DFT results

MGGAC gives Ag3IrPt4 in P3m1, trigonal a theoretical band-gap energy of 0.00 eV.
DFT (r2SCAN) predicts that Li3SeH in Pm-3m (-0.5% biaxial strain in the (111) plane) has a V/N of 11.9 Å3/atom.
DFT (r2SCAN) predicts that GeMn6Zn in P-6m2, hexagonal has a polycrystalline shear wave velocity of 2.854 km s⁻¹ and a θD from elastic constants of 382.9 K.
In experiments on GaAsO4 (P3121), the volume is 13.61 Å³/atom (173 K, diffraction). DFT (PBEsol) predicts that GaAsO4 in C2221 has a V/N of 15.0 Å3/atom.
hybrid DFT (HSE06) predicts that TiPdPb in F-43m has an a-axis length of 6.242 Å, a density of 9.872 g/cc and an average nearest-neighbour interatomic distance of 2.703 Å.
DFT (PBEsol) gives HLaS in P-6m2, hexagonal a formation energy of -1.63 eV per atom.
DFT (PBEsol) gives RhRuSc4 in I422, tetragonal (pressure: 4 GPa) a V/N of 18.6 Å3/atom.
hybrid DFT (HSE06) predicts that CoRu2Sb in Fm-3m, cubic (+3% (111) biaxial strain, out-of-plane dimension fixed) has a density of electronic states g(E) within roughly 0.2 eV on either side of the Fermi level of 0.296 states/eV per atom, a near-EF spin polarization of 43.13 % and a largest local spin magnetic moment μ_spin of 2.293 Bohr magnetons.
DFT-LDA predicts that MgMnF6 in Fm-3m (spins up-down-up-down) has a largest local spin magnetic moment μ_spin of 2.563 Bohr magnetons and an energy relative to the ferromagnetically initialized state of -6.351 meV per Mn atom.
vdW-DF-cx gives Si2W3 in P4/mbm, tetragonal (biaxially strained by +1% in the (001) plane) a density of electronic states g(E) within roughly 0.2 eV on either side of the Fermi level of 0.510 states/eV per atom.
PET-OMat-S (machine-learned potential) gives HLiMgSe in R-3m, rhombohedral a lowest optical-branch frequency at the BZ center (negative for an imaginary mode) of -209.1 cm-1.
HSE06@PBE gives cubic Cl6K2Sn in Fm-3m, cubic (biaxially strained by -2% in the (001) plane) a theoretical band-gap energy of 3.64 eV.